Calculated properties

Tl2SrCl4 (I4/mmm) | r²SCAN+rVV10 | magnetic moment per atom: 0.0 μB per atom
intermetallic TiAu2Cd (Fm-3m) | GGA-PBE | formation energy: -0.3 eV/atom
CaRh2 (Fd-3m) | GGA-PBEsol | ρ(300 K): 79 micro-ohm cm
SbBr2F (Cm) | optB86b-vdW | theoretical electronic band gap: 2.7 eV
scandium tungsten oxide Sc2WO6 (P-31m) | r2SCAN meta-GGA | volume per atom: 11 Å3/atom
shandite-type Ni3Sn2S2 | HSE06 hybrid DFT | theoretical electronic band gap: 0.0 eV [expt.: band gap = 0 eV (metallic, no gap)]
Be2BrF3 (P2_1) | HSE06 hybrid DFT | theoretical minimum direct energy gap: 6.77 eV
CaZn2O3 (Cmc21) | HSE06 hybrid DFT | formation energy: -2.0 eV/atom
TlInSe2 (R3m), temperature: 600, doping: 19 | a constant relaxation time in r²SCAN with spin-orbit coupling | n-type Seebeck coefficient S (10¹⁹ cm⁻³, 600 K, CRTA): -371 μV/K | thermopower at 600 K for 10¹⁹ cm⁻³ hole doping within the constant scattering time approximation: 360 μV/K
La2O2Se (P-3m1) | r2SCAN meta-GGA | density ρ: 6.20 g/cm^3 | decomposition energy (negative if stable): -117 meV/atom | cohesive energy Ec: 6.61 eV/atom
Sb2OSeS (C2/m) | DD-r²SCANH with spin-orbit coupling | minimum direct energy gap less the fundamental gap with the dielectric-dependent hybrid DD-r²SCANH: 0.00 eV
CuNbO3F (P-1) | r2SCAN meta-GGA | highest magnetic moment on any atom: 0.69 μB | spontaneous magnetization: 0.00 T | magnetic energy difference ΔE = E_other − EFM (lowest-energy other order): -3 meV per magnetic atom